At the PET-OMat-S (machine-learned potential) level, Li<sub>2</sub>Pt<sub>7</sub>Pd<sub>7</sub> in Cm shows a lowest Γ-point phonon frequency excluding acoustic modes (imaginary reported as negative) of 52.12 cm^-1.
According to GGA-PBEsol, MgZnO2 in R-3m has a lowest Γ-point phonon frequency excluding acoustic modes (imaginary reported as negative) of 110.5 cm^-1, a ⟨ε<sub>∞</sub>⟩ of 4.108, a static refractive index n(0) averaged over directions of 2.027 and a n<sub>e</sub> − n<sub>o</sub> of -0.039.
At the PET-OMat-S (machine-learned potential) level, TaTiAl<sub>2</sub> in I4/mmm shows a lowest Γ-point phonon frequency excluding acoustic modes (imaginary reported as negative) of 112.5 cm^-1.
According to PET-OMAD-S (machine-learned potential), Ba<sub>2</sub>GaPO<sub>6</sub> in Pmm2 has a lowest Γ-point phonon frequency excluding acoustic modes (imaginary reported as negative) of -493.1 cm^-1.
At the PET-OMat-S (machine-learned potential) level, Ir<sub>2</sub>PtNiSi<sub>4</sub> in Amm2 shows a lowest Γ-point phonon frequency excluding acoustic modes (imaginary reported as negative) of 88.06 cm^-1.
According to EAM (force field), Pd<sub>2</sub>Fe<sub>3</sub> in R-3m has a lowest Γ-point phonon frequency excluding acoustic modes (imaginary reported as negative) of 56.24 cm^-1.
At the GFN1-xTB (tight binding) level, Ge<sub>5</sub>C in P-62m shows a lowest Γ-point phonon frequency excluding acoustic modes (imaginary reported as negative) of 60.70 cm^-1.
According to PET-OMat-S (machine-learned potential), MoRuSi in F-43m has a lowest Γ-point phonon frequency excluding acoustic modes (imaginary reported as negative) of 232.2 cm^-1.
At the rVV10 level, WTe<sub>3</sub>O<sub>12</sub> in Pmm2 shows a lowest Γ-point phonon frequency excluding acoustic modes (imaginary reported as negative) of -54.55 cm^-1.
In the lab, BN (4-coordinated) shows a refractive index of 2.117 (at 589 nm). In the lab, BN (F-43m) shows an electronic permittivity of 4.46. In the lab, BN (hexagonal layered (hBN), P63/mmc) shows a size of the birefringence of 0.9 (single crystal, at 250 nm, optically negative, imaging spectroscopic ellipsometry). According to GGA-PBEsol, w-BN in P63mc has a lowest Γ-point phonon frequency excluding acoustic modes (imaginary reported as negative) of 469.5 cm^-1, a ⟨ε<sub>∞</sub>⟩ of 4.577, a static refractive index n(0) averaged over directions of 2.139 and a n<sub>e</sub> − n<sub>o</sub> of 0.037.
According to PET-OMat-S (machine-learned potential), MoWCr<sub>2</sub>N<sub>2</sub> in P4mm has a lowest Γ-point phonon frequency excluding acoustic modes (imaginary reported as negative) of 120.3 cm^-1.
According to MACE-MPA-0 (machine-learned potential), Pb<sub>2</sub>BiTaO<sub>6</sub> in R-3 has a lowest Γ-point phonon frequency excluding acoustic modes (imaginary reported as negative) of 14.04 cm^-1.
At the GGA-PBE level, Ba<sub>3</sub>LaBi<sub>2</sub> in Immm shows a lowest Γ-point phonon frequency excluding acoustic modes (imaginary reported as negative) of 38.83 cm^-1.
According to PET-OMat-S (machine-learned potential), Cr2W3N5 in P-6m2 has a lowest Γ-point phonon frequency excluding acoustic modes (imaginary reported as negative) of 33.32 cm^-1.
According to GGA-PBE, La2O2Te in I4/mmm has a lowest Γ-point phonon frequency excluding acoustic modes (imaginary reported as negative) of 66.64 cm^-1 and a ⟨ε<sub>∞</sub>⟩ of 7.047.
At the MACE-MPA-0 (machine-learned potential) level, HfW<sub>5</sub>CN<sub>5</sub> in P3m1 shows a lowest Γ-point phonon frequency excluding acoustic modes (imaginary reported as negative) of 54.54 cm^-1.
According to GGA-PBEsol, CaSc<sub>2</sub>ZrO<sub>6</sub> in P4/mmm has a lowest Γ-point phonon frequency excluding acoustic modes (imaginary reported as negative) of -294.2 cm^-1.
At the GGA-PBEsol level, an atomically thin sheet of molybdenum ditelluride (MoTe<sub>2</sub>) (-0.5% in-plane biaxial strain) shows a lowest Γ-point phonon frequency excluding acoustic modes (imaginary reported as negative) of 118.2 cm^-1.
According to GGA-PBEsol, SnSiO<sub>4</sub> in I4<sub>1</sub>md (same cell size and shape as GeSiO<sub>4</sub>) has a lowest Γ-point phonon frequency excluding acoustic modes (imaginary reported as negative) of -109.8 cm^-1, a ⟨ε<sub>∞</sub>⟩ of 3.640, a static refractive index n(0) averaged over directions of 1.908 and a n<sub>e</sub> − n<sub>o</sub> of 0.063.
At the MACE-MPA-0 (machine-learned potential) level, TaWCrN3 in P3m1 shows a lowest Γ-point phonon frequency excluding acoustic modes (imaginary reported as negative) of 90.84 cm^-1.
According to GGA-PBE, TaNbC<sub>2</sub> in P-6m2 ((0001) biaxial strain, ε = -0.8%) has a lowest Γ-point phonon frequency excluding acoustic modes (imaginary reported as negative) of 203.1 cm^-1.
According to PET-OMAD-S (machine-learned potential), CdHg<sub>2</sub>Se<sub>3</sub> in Cm has a lowest Γ-point phonon frequency excluding acoustic modes (imaginary reported as negative) of 19.80 cm^-1.
In the lab, ZnGeN2 (Pna21) shows a refractive index of 2.34 (film, at 632.8 nm, in the basal plane, TM guided mode, assumed to be n_y). At the GGA-PBEsol level, beta-NaFeO2-type zinc germanium nitride shows a lowest Γ-point phonon frequency excluding acoustic modes (imaginary reported as negative) of 125.4 cm^-1, a ⟨ε<sub>∞</sub>⟩ of 6.013 and a static refractive index n(0) averaged over directions of 2.452.
According to GFN1-xTB (tight binding), CoNiSi4 in P4/mmm (+2% uniaxial strain along [001], other dimensions held) has a lowest Γ-point phonon frequency excluding acoustic modes (imaginary reported as negative) of -31.90 cm^-1.